Simulation summary

Task: estimate the LDA result for RhAgMg2 in No. 225.
Answer: DOS within ~0.4 eV of E_F 0.370 states/eV per atom, max. Γ phonon freq. (computed cell) 301.3 cm^-1 and energy of mixing ΔE_mix (reference states: MgRh and MgAg, both in space group Pm-3m) -27.03 meV per atom

Task: estimate the rSCAN result for Ta2NbB6 in R-3m (remark: doubtful).
Answer: DOS within ~0.4 eV of E_F 0.307 states/eV per atom

Task: estimate the PBEsol result for rock-salt tantalum carbide in No. 225.
Answer: DOS within ~0.4 eV of E_F 0.311 states/eV per atom, free-carrier plasma energy averaged over all directions 8.287 eV and ⟨ρλ⟩ (orientational average) 6.963 10⁻¹⁶ Ω m²
In the lab, it shows a plasma energy of 7.9 eV (fit to optical phase data).

Q: What does WC give for CsCl-type ruthenium aluminide?
A: The DOS within ~0.4 eV of E_F is 0.739 states/eV per atom.